OsSbS in P21/c by PET-OMat-S (machine-learned potential) → volume 19.0 Å^3/atom
SnGeSi4 in C2221 by GFN1-xTB (tight binding) → volume 23.7 Å^3/atom
MgCdZn2S4 in P3m1 by PET-OMAD-S (machine-learned potential) → volume 21.4 Å^3/atom
GaAlNAs in P3m1 by PET-OMat-S (machine-learned potential) → volume 16.5 Å^3/atom
Sr4Se3S in Pm-3m by DFT (PBE) → volume 30.4 Å^3/atom
Ta3Mo5 in Im-3m by MACE-MPA-0 (machine-learned potential) → volume 16.6 Å^3/atom
GeTi3O8 in R3m by rigid-ion Morse (force field) → volume 22.6 Å^3/atom
Ga2Te2ClI in P2/m by PBE+D3(BJ) → volume 31.2 Å^3/atom
InGaN2 in P3m1 by DFT (PBEsol) → volume 13.4 Å^3/atom
CdZnSe2 in P3m1 by PET-OMat-S (machine-learned potential) → volume 26.7 Å^3/atom
ThOS in P4/nmm by SevenNet-0 (machine-learned potential) → volume 18.0 Å^3/atom [experimental value: volume = 17.66 Å³/atom (diffraction)]
Cu3TaSe4 in P-43m by PET-OMat-S+D3(BJ) (machine-learned potential) → volume 21.5 Å^3/atom
Sr2Pb2As3Cl3 in Cm by DFT-LDA → volume 26.8 Å^3/atom
monoclinic Li2ZrO3 in C2/c by DFT (PBEsol) → volume 10.0 Å^3/atom
Ga3AlAs4 in R3m by DFT (PBEsol) → volume 22.7 Å^3/atom
Sr2S3 in I41md by PBEsol+D3(BJ) → volume 23.2 Å^3/atom
TiSiO4 in Pmn21 by rigid-ion Morse (force field) → volume 9.4 Å^3/atom
SrAg2Sn2 in I4/mmm by SevenNet-0 (machine-learned potential) (remark: doubtful: it relaxed to a cell whose proportions differ from the given one's by over 8%) → volume 26.8 Å^3/atom [experimental value: volume = 25.58 Å³/atom (diffraction)]
ScAlN2 in P-6m2 by DFT-LDA → volume 11.4 Å^3/atom
Li2AgCu2Cl5 in C2/m by DFT (PBE) → volume 21.7 Å^3/atom
pyrite-type PtP2 in Pa-3 by MACE-MPA-0 (machine-learned potential) → volume 15.9 Å^3/atom [experimental value: volume = 15.40 Å³/atom (diffraction)]
Pt6CoPdSi8 in Pm by DFT (PBE) → volume 14.8 Å^3/atom
Na2MoO4 in Fd-3m by PET-OMat-S (machine-learned potential) → volume 13.9 Å^3/atom [experimental value: volume = 13.50 Å³/atom (298 K, diffraction)]
HfWC in P3m1 by r2SCAN meta-GGA → volume 14.0 Å^3/atom
Cs2TeBr3Cl3 in Fmm2 by PBE+D3(BJ) → volume 34.6 Å^3/atom
α-Sc by DFT (PBEsol) → volume 23.6 Å^3/atom [experimental value: volume = 24.81 Å³/atom (diffraction)]
InAlN2 in Pmn21 by CHGNet 0.3.0 (machine-learned potential) → volume 13.1 Å^3/atom
Hf5CN4 in I4/m by PET-OMAD-S (machine-learned potential) → volume 11.5 Å^3/atom
thortveitite-type Cd2As2O7 by SevenNet-0 (machine-learned potential) → volume 14.5 Å^3/atom [experimental value: volume = 13.55 Å³/atom (293 K, diffraction)]
zinc-blende ZnS in F-43m by DFT (PBE) → volume 20.2 Å^3/atom [experimental value: volume = 19.78 Å³/atom (diffraction)]
ZnTa3Ga in Cmmm by DFT (PBEsol) → volume 16.1 Å^3/atom
CsCdI2Br in P4/mmm by DFT (PBEsol) → volume 38.3 Å^3/atom